Simulation summary

[HSEsol] NiRhMg4(110) surface (P4/mmm), 11.0 Å thin film: calculated electronic band gap = 0.00 eV
[HSE06 hybrid DFT] Sn2AlNb5(101) surface (I4/mcm), 11.6 Å thin film: calculated electronic band gap = 0.00 eV
[HSE06 hybrid DFT] Au5La4Ca, (110) thin film, ~10 Å thick ({110} of the parent cubic lattice), outermost Ca replaced by Y: calculated electronic band gap = 0.00 eV
[HSE06 hybrid DFT] Ag4Au5Ge(101) surface (P4/mmm), 5.7 Å thin film: calculated electronic band gap = 0.00 eV
[HISS+SOC] SrLaAgSe3 (P21/m), (010) surface, 8.5 Å film: calculated electronic band gap = 2.74 eV
[DFT (PBEsol)] PdIrRu(11-20) surface (P3m1), 4.1 Å thin film: calculated electronic band gap = 0.00 eV
[r2SCAN meta-GGA] Al2Pt2Ba (I4/mmm): calculated electronic band gap = 0.00 eV
[vdW-DF3-opt2] Zr3HfMg2N6(010) surface (C2/m), 14.3 Å thin film: calculated electronic band gap = 0.00 eV
[HSE12s] InZrTe(100) surface (I4/mmm), 6.0 Å thin film: calculated electronic band gap = 0.00 eV
[PBEsol+SOC] CoGdSi3(100) surface (I4mm), 4.0 Å thin film: calculated electronic band gap = 0.00 eV
[r²SCAN+D3(BJ)] 2H-MoSSe (P6_3mc), two-dimensional (2D) nanosheet, 4-layer: calculated electronic band gap = 0.00 eV; vs experiment: MoSSe (Janus 1H monolayer, P3m1): optical gap 1.75 eV (monolayer, 77 K, photoluminescence)
[HSE06 hybrid DFT] Ge3C(11-20) surface (R-3m), 3.6 Å thin film: calculated electronic band gap = 0.49 eV